DFT results

compound	symmetry	system	functional	remark	result	measured
first intermediate (INT1) of the Si(OH)F2-OSiH3 + HF2⁻ reaction in water (Si–O bond cleavage, cluster model of SiO2)	-	3 further explicit waters, etchant at 1 mol/L, associative path; at this point: adduct	B3LYP-D4/C-PCM	-	Si-O distance (bond to the leaving group) 1.678 Å	-
clean TiN(100)	-	reaction MeSO3H → CH3SO2* + HO* (MeSO3H = methanesulfonic acid), 1.16 nm² cell	r²SCAN+rVV10	not checked against measurements	reaction energy (from the separated reactants to the adsorbed products) -4.11 eV	-
Li and Y co-doped wurtzite ZnO (4.17% and 4.17% of cation sites, respectively)	-	stress-free, one quasi-random Zn44Li2Y2O48 cell	r²SCAN+rVV10	-	effective coordination number of Zn 4.0; mean bond length of Zn 1.968 Å; effective coordination number of Li 4.0; mean bond length of Li 1.976 Å; effective coordination number of Y 4.0; mean bond length of Y 2.136 Å	-
the aqueous cleavage of the Sn-O bond of Sn(OH)3-OGa(OH)2(H2O) (a cluster model of an oxide of In, Ga, Zn or Sn, such as IGZO or ITO) by H3PO4	-	3 further explicit waters, etchant at 1 mol/L, a path on which the metal first binds the new group	ωB97M-V/SMD//B3LYP-D4	this method missed its lab check; includes the metal's uptake of water; the metal may hold too few waters; forms with a further bridge, which can be much lower, were left out	electronic energy of the third intermediate relative to the separated reactants (with the bond whole and a new group other than water on the metal) -169.7 kJ/mol; electronic energy of the fourth transition state relative to the separated reactants (Sn-O breaks) -119.6 kJ/mol; electronic energy of the product complex relative to the separated reactants -116.7 kJ/mol	-
diamond cubic Si	No. 227	substitutional germanium adjacent to carbon in an interstitial position, charge -1, spin 1/2, about Cs symmetry, nucleus: Ge with 4 Si at 2.41 to 2.47 Å, part of the defect, 3.97 Å from the atom with the most spin	r²SCAN on HSE06 geometries	the isotropic part lacks core polarization	isotropic ⁷³Ge hyperfine coupling a -0.24 MHz; axial ⁷³Ge hyperfine coupling b (A∥ = a + 2b) 0.04 MHz	-
cyclo[CH2CH2CH2CH2CH2CH2CH2CH2] adsorbed on Ir(211)	-	-	detailed balance with unit sticking on r²SCAN+rVV10//rev-vdW-DF2	the same calculation in rev-vdW-DF2 missed its lab check on binding energies	log10 of the desorption rate constant in s⁻¹ (200 °C) 3.2; log10 of the desorption rate constant in s⁻¹ (300 °C) 5.5; log10 of the desorption rate constant in s⁻¹ (400 °C) 7.1	-
gas-phase reaction PdCp(allyl) → PdCp + allyl	-	-	r²SCAN-D4//PBE0-D3(BJ)	not checked against measurements; a structure keeps a stray imaginary mode	bond dissociation enthalpy at 298 K 308.2 kJ/mol	-
TiSi2	Fddd	Br trapped at a vacancy of Ti, Br next to 4 Ti and 10 Si, one Si atom moved from its own site to a site of Ti, including the vacancy's formation, Br taken from Br2 gas, removed Ti referred to the pure element	r2SCAN meta-GGA	not checked against measurements	solution energy (without zero-point energy) 5.60 eV; solution energy (with zero-point energy) 5.62 eV	-
B3-type AlN with Y at 16.7% cation-site occupancy	-	stress-free, one quasi-random Al40Y8N48 cell	DFT (PBEsol)	not checked against measurements	lattice constant a 4.514 Å	-
CaPdAl	No. 57	axes c < a < b	r2SCAN meta-GGA	-	lattice constant a 5.709 Å; lattice constant b 7.866 Å; lattice constant c 5.574 Å	a = 5.75, b = 7.792, c = 5.62 Å (X-ray diffraction, on the paper's own axes)
SiGe	No. 216	knocked-on germanium atom, bonded to 4 Si, 144-atom cell at 0 K, kicked along [0.75 0.4 1], 54° from pointing at a bonded neighbour, on a line that passes 1.3 Å from the Ge atom 3.7 Å ahead	r²SCAN molecular dynamics	-	greatest kinetic energy of any other atom (after a recoil of 6.91 eV) 1.4 eV; greatest kinetic energy of any other atom (after a recoil of 8.29 eV) 2.1 eV; greatest kinetic energy of any other atom (after a recoil of 9.95 eV) 2.9 eV; greatest kinetic energy of any other atom (after a recoil of 11.9 eV) 1.5 eV; greatest kinetic energy of any other atom (after a recoil of 14.3 eV) 1.4 eV; greatest kinetic energy of any other atom (after a recoil of 17.2 eV) 1.4 eV	-
baddeleyite (ZrO2)	-	magnesium dopant on a zirconium site adjacent to hydrogen in an interstitial position, charge -1	r2SCAN meta-GGA	-	Bader charge of O (one atom 1.4 Å from the defect's centre) -1.39 e; Bader charge of O (one atom 1.6 Å from the defect's centre) -1.34 e; Bader charge of O (one atom 2.3 Å from the defect's centre) -1.31 e; Bader charge of O (one atom 2.5 Å from the defect's centre) -1.38 e; Bader charge of O (one atom 2.7 Å from the defect's centre) -1.34 e; Bader charge of O (one atom 2.9 Å from the defect's centre) -1.39 e	-
the gas-phase dissociative electron attachment e⁻ + SiBr(OMe)2 → SiBr(OMe)⁻ + OCH3	-	-	r²SCAN-D4//ωB97X-D3(BJ)	not checked against measurements	thermochemical threshold energy at 0 K 2.20 eV	-
AlN (wurtzite), Y content 4.17% of cation sites	-	stress-free, one quasi-random Al46Y2N48 cell	r²SCAN+rVV10	not checked against measurements	lattice constant a 3.133 Å; lattice constant c 5.003 Å	-
MgO	No. 225	magnesium vacancy defect adjacent to an oxygen vacancy defect, charge +1, spin 1/2, about C4v symmetry, nucleus: O with 5 Mg at 2.02 to 2.06 Å, 3.07 Å from the atom with the most spin, mean of 4 alike	r²SCAN on HSE06 geometries	-	quadrupole coupling eQVzz/h of ¹⁷O -0.87 MHz; net spin on the atom (in its Voronoi cell) 0.036 electrons	-
Si(OH)F2-H oxidation at the Si-H bond (oxidant: H2O2, solvent: water)	-	3 further explicit waters, etchant at 1 mol/L, multistep oxidation	r²SCAN-D4/SMD//B3LYP-D4	this method missed its lab check; in ωB97M-V/SMD it lies below a neighboring minimum, so is no barrier from that side	Gibbs energy of the first transition state relative to the separated reactants (Si-O forms and H transfer, 25 °C) 31.6 kJ/mol	-
amorphous In-Ga-Zn oxide (In:Ga:Zn = 1:3:6)	-	Zn atom (bonded to 3 O and 1 H; to 4 O without the defect; 1.84 Å from the defect) (the lower in coupling of 2 such) at an O vacancy holding one H (charge +1; as H on metal; the missing O was bonded to 1 Ga and 3 Zn; nearest metals Zn at 1.7 Å, Zn at 1.9 Å, Zn at 2.2 Å, Ga at 2.9 Å and Zn at 2.9 Å)	HSE06 on r²SCAN geometries	such values missed their lab check; a learned potential made the glass	quadrupole coupling C_Q of ⁶⁷Zn -21.8 MHz	-
Rh(C2H4)2(acac)/Rh(111) adsorption system	-	acac: acetylacetonate	detailed balance with unit sticking on rev-vdW-DF2	this method missed its lab check on binding energies	log10 of the desorption rate constant in s⁻¹ (200 °C) -6.2; log10 of the desorption rate constant in s⁻¹ (300 °C) -1.6; log10 of the desorption rate constant in s⁻¹ (400 °C) 1.6	-
elementary step cyclo[C(CH2CH3)(SiI3)CHCHCHCH]_ads → cyclo[C(CH2CH3)(SiI2)CHCHCHCH]_ads + I_ads at the Si-terminated CoSi2(111) surface	-	-	harmonic transition-state theory on RPBE//rev-vdW-DF2	-	log10 of the backward rate constant in s⁻¹ (300 °C, per site at unit coverages) 3.3; log10 of the reaction probability per collision from the gas (300 °C) -15.1	-
aqueous [Co(C2H3N)(H2O)5]²⁺	-	octahedral, quartet, ligand bound by 1 N; ligand, in any protonation state: acetonitrile	B3LYP-D4/C-PCM with 12 explicit outer waters	-	mean bond length from Co to the ligand's N 2.098 Å; mean bond length from Co to water 2.142 Å; number of hydrogen bonds donated to the outer waters 9; number of hydrogen bonds accepted from the outer waters 4	-
monoclinic HfO2	-	palladium dopant on a hafnium site, net spin 2 μB at charge +2 and 1 μB at charge +1	HISS	the host itself traps this carrier about as well; this method missed its lab check	transition level above valence band (+2/+1) 0.76 eV; transition level below conduction band (+2/+1) 5.82 eV	-
amorphous In-Ga-Zn oxide (In:Ga:Zn = 4:1:1)	-	In atom (neighbours O at 2.05, 2.11, 2.15, 2.23, 2.30 and 2.62 Å; nearest metal Ga at 3.18 Å; 4.9 Å from the defect) at an O vacancy (charge +1; the missing O was bonded to 3 In and 1 Zn; nearest metals In at 2.2 Å, In at 2.3 Å, Zn at 2.6 Å, In at 2.6 Å and Ga at 3.3 Å)	LAK on r²SCAN geometries	a learned potential made the glass; it may ionize in a larger cell; this form is never the stable one in HSE06	net s spin on the atom (in its PAW sphere) 0.004 electrons; net p spin on the atom (in its PAW sphere) 0.001 electrons; net d spin on the atom (in its PAW sphere) 0.000 electrons	-
clean Si(001)-2×1, with its top layer of Ge	-	reaction Te (adatom) + Ge (top layer) → Te (top layer) + Ge (adatom) (incorporation of an adatom), 2.36 nm² cell	r²SCAN+rVV10	-	Hirshfeld charge of the Te atom (as an adatom) -0.04 e	-
InGaZnO4	No. 10	hafnium dopant on an indium site adjacent to a magnesium dopant on a zinc site, Ga and Zn ordered in rows, charge +1, on the In site with 6 O at 2.17 to 2.23 Å, atom: O with 1 Ga at 1.88 Å, 1 Mg at 1.98 Å, 1 Zn at 2.01 Å and 1 Hf at 2.33 Å, 2.0 Å from the defect	r²SCAN ΔSCF	such values missed their lab check	core-level O 1s binding-energy shift (relative to the same site in the perfect crystal) 0.35 eV; core-level O 1s binding-energy shift (relative to the mean over O's sites in the perfect crystal) 0.43 eV; initial-state part of the O 1s shift (relative to the same site in the perfect crystal) 0.22 eV; final-state (screening) part of the O 1s shift (relative to the same site in the perfect crystal) 0.13 eV	-